DFT results

Compound, Space group, Method, Result, observed
CaFe2O6Y, Pmn21, r2SCAN+U, E above hull 5 meV atom⁻¹; ρ 5.05 g/cm3, -
CsI3, Pnma, r2SCAN+rVV10, calculated VBM–CBM gap 2.04 eV, band gap = 1.79 eV (single crystal)
GeNb2Ni2Si, Pmc21, r2SCAN meta-GGA, imaginary part of the interband dielectric function at 3 eV 15; imaginary part of the interband dielectric function at 5 eV 13, -
Y5Ag2Bi, I4/mcm, r2SCAN meta-GGA, imaginary part of the interband dielectric function at 3 eV 8.5; imaginary part of the interband dielectric function at 5 eV 7.0, -
Au2YZn, R-3m, r2SCAN meta-GGA, free-carrier plasma frequency 6.73 eV; rms electron group velocity at EF 8.46 ×10⁵ m/s; ρ0 × λ 9.87 ×10⁻¹⁶ Ω m²; minimum plasma energy ħω_p 5.46 eV; ħω_p (max) 7.28 eV; figure of merit ρλ along the optimal transport axis 8.75 ×10⁻¹⁶ Ω m², -
AgO4PZn, P21/c, r2SCAN meta-GGA, modulus of elasticity in shear 17.6 GPa; elastic modulus 48.7 GPa; Poisson's ratio 0.38; ρ 4.53 g/cm3; bulk modulus −V(∂P/∂V) 67.5 GPa; universal anisotropy index (5G_V/GR + KV/KR − 6) 0.52, -
CsGaSb2, C2/c, r2SCAN+rVV10, energy separation between the two highest valence bands 0.08 eV, -
Ca2Au6Al3, R-3c, r2SCAN meta-GGA, (ρλ)_max (worst transport axis) 22.8 ×10⁻¹⁶ Ω m², -
FeNiPt6, P4/mmm, r2SCAN meta-GGA, ρ 18.4 g/cm3, -
TaZn6Zr, P4/mmm, r2SCAN meta-GGA, electric field gradient Vzz at Zr 2.19 ×10²¹ V/m²; EFG asymmetry (Zr) 0.00; absolute value of the nuclear quadrupole coupling constant of zirconium 9.30 MHz; highest Zr NQR frequency 2.79 MHz; electric field gradient Vzz at Ta -8.58 ×10²¹ V/m²; EFG asymmetry (Ta) 0.00, -
Bi2CdO2Se2, P42/nmc, r2SCAN shifted to the HSE06 gap + SOC, calculated energy difference ΔE (absorption onset minus band gap) 0.31 eV; photon energy at which the direct absorption coefficient reaches 10 μm⁻¹ 2.29 eV; direct optical absorption coefficient α at λ = 589 nm 3.9 per μm; photovoltaic efficiency limit of a 0.5 μm film from direct optical transitions 21.9 %, -
SrCa3Te4, Cmmm, r2SCAN+rVV10 shifted to the HSE06 gap, "n (E ∥ a, λ = 589 nm) 2.59; refractive index at 589 nm for light polarized along b 2.59; nc(589 nm) 2.58", -
GaGeI, Cmcm, r2SCAN+rVV10, electron mass parallel to the a-axis 0.11 m₀; electron mass parallel to the c-axis 0.44 m₀; electron m* (∥ b) 0.45 m₀, -
KCuMnS3, P21/m, HSE06 hybrid DFT, calculated VBM–CBM gap 0.00 eV, -
C12H10Cl2HgN4O2, P2/c, r2SCAN+rVV10, elastic stiffness constant C11 38.9 GPa; elastic stiffness constant C12 7.9 GPa; elastic stiffness constant C13 16.4 GPa; elastic stiffness constant C22 32.1 GPa; elastic stiffness constant C23 12.2 GPa; elastic stiffness constant C33 22.9 GPa, -
Br2MgMnS4Sb2, C2/m, r2SCAN+rVV10 shifted to the HSE06 gap, long-wavelength index of refraction 2.72; ion-clamped dielectric constant 7.39; index of refraction at 589 nm 2.98; long-wavelength Δn 0.351; birefringence at 589 nm 0.496; photon energy at which the direct absorption coefficient reaches 1 μm⁻¹ 2.55 eV, -
C12H19NO3, P1, r2SCAN+rVV10, density-of-states mass of conduction electrons 7.2 m₀; effective conduction band density of states (300 K) 4.8e+20 per cm³; energy separation to the next conduction band 0.06 eV; mh 35 m₀; DOS effective mass m*_DOS (holes) 13 m₀; effective DOS Nv (T = 300 K) 1.1e+21 per cm³, -
Al3Ge2NiY3, P-62m, r2SCAN meta-GGA, free-carrier plasma frequency 3.11 eV; rms electron group velocity at EF 3.98 ×10⁵ m/s; ρ0 × λ 22.8 ×10⁻¹⁶ Ω m²; minimum plasma energy ħω_p 2.77 eV; ħω_p (max) 3.27 eV; figure of merit ρλ along the optimal transport axis 20.3 ×10⁻¹⁶ Ω m², -
CuV, P21/m, r2SCAN meta-GGA, DOS(EF) 0.51 per eV per atom, -
C15H13Br2MnN3, P-1, r2SCAN+rVV10, CBM effective mass 17.00 m₀, -
AlNi5Sb, P4/mmm, r2SCAN meta-GGA, lightness (L*) 84; colour parameter a* -1; b* 9; CIELAB chroma C* 9, -
As3MgRh4Y2, P-4m2, r2SCAN meta-GGA, free-carrier plasma frequency 3.12 eV; rms electron group velocity at EF 4.19 ×10⁵ m/s; ρ0 × λ 22.0 ×10⁻¹⁶ Ω m²; minimum plasma energy ħω_p 2.88 eV; ħω_p (max) 3.23 eV; figure of merit ρλ along the optimal transport axis 20.8 ×10⁻¹⁶ Ω m², -
Ag2Cs2Se4Th, C2/m, r2SCAN+rVV10, CBM effective mass 0.72 m₀, -
Al7Ba2In, P-4m2, r2SCAN meta-GGA, free-carrier plasma frequency 3.71 eV; rms electron group velocity at EF 7.68 ×10⁵ m/s; ρ0 × λ 29.4 ×10⁻¹⁶ Ω m²; minimum plasma energy ħω_p 1.86 eV; ħω_p (max) 4.35 eV; figure of merit ρλ along the optimal transport axis 22.0 ×10⁻¹⁶ Ω m², -